DFT results

- trigonal Al₁₀TiW in #149, +1.5% biaxial strain in the (0001) plane, other dimensions held: SCAN+rVV10 density of states within about 0.4 eV of the Fermi level 0.357 states/eV per atom, spin polarisation near the Fermi level -29.30 %
- VAu4 in C2/m, +3% biaxial strain in the (100) plane: HSE06 density of states within about 0.4 eV of the Fermi level 0.236 states/eV per atom, largest spin moment on one atom 2.568 μB, energy relative to the unstrained cell 12.91 meV/atom, mean in-plane stress, positive in tension 3.777 GPa [experiment: unstrained VAu4 (I4/m): ordered moment 1 μB (for V, pulsed-field magnetization)]
- tetragonal Rh₂Si₂Sr in #139: PBEsol density of states within about 0.4 eV of the Fermi level 0.354 states/eV per atom, shear modulus (Hill average) 77.59 GPa, Young's modulus (Hill average) 188.2 GPa, elastic constant C11 236.2 GPa, elastic constant C12 101.5 GPa, elastic constant C13 60.37 GPa
- orthorhombic AlPt₂ in #51: HSE12s density of states within about 0.4 eV of the Fermi level 0.177 states/eV per atom
- triclinic SSe₆TeTi₄ in #1, on the lattice of Mo4Se6TeS: HISS+SOC density of states within about 0.4 eV of the Fermi level 0.152 states/eV per atom
- monoclinic As₂PbSb₂SnZn₂ in #5: vdW-DF3-opt2 density of states within about 0.4 eV of the Fermi level 0.155 states/eV per atom
- AuNiF6 in P3: MS0 density of states within about 0.4 eV of the Fermi level 0.305 states/eV per atom, spin polarisation near the Fermi level -7.31 %, largest spin moment on one atom 1.560 μB
- monoclinic Ba₂O₈Ta₃ in #12, on the lattice of Ba2Ru3O8: PBEsol density of states within about 0.4 eV of the Fermi level 0.326 states/eV per atom
- tetragonal InPt₂U in #139, +2% biaxial strain in the (001) plane: HISS density of states within about 0.4 eV of the Fermi level 0.451 states/eV per atom, largest spin moment on one atom 1.933 μB
- orthorhombic Ag₁₀Au₂GaIn₃ in #47, on the lattice of Ag10Au2In3Bi: r2SCAN (remark: doubtful) density of states within about 0.4 eV of the Fermi level 0.356 states/eV per atom
- monoclinic Ge₂O₁₂Y₅ in #12: BEEF-vdW density of states within about 0.4 eV of the Fermi level 0.694 states/eV per atom
- hexagonal CuF₆Mo in #194: r2SCAN density of states within about 0.4 eV of the Fermi level 0.375 states/eV per atom, spin polarisation near the Fermi level 96.58 %, largest spin moment on one atom 0.882 μB
- rhombohedral Ge₃Pb₁₀Sn in #160: HSE06 density of states within about 0.4 eV of the Fermi level 0.213 states/eV per atom
- cubic MoRhTi₂ in #225: r2SCAN density of states within about 0.4 eV of the Fermi level 0.790 states/eV per atom
- hexagonal BiP₂Sc₃ in #194, -4.5% uniaxial strain along [0001]: rSCAN (remark: doubtful: the average over energy may be far from the value at the Fermi level itself, and can even change the other way) density of states within about 0.4 eV of the Fermi level 0.337 states/eV per atom
- YFeTl5 in I4/mmm: HSE06 density of states within about 0.4 eV of the Fermi level 0.398 states/eV per atom, largest spin moment on one atom 3.220 μB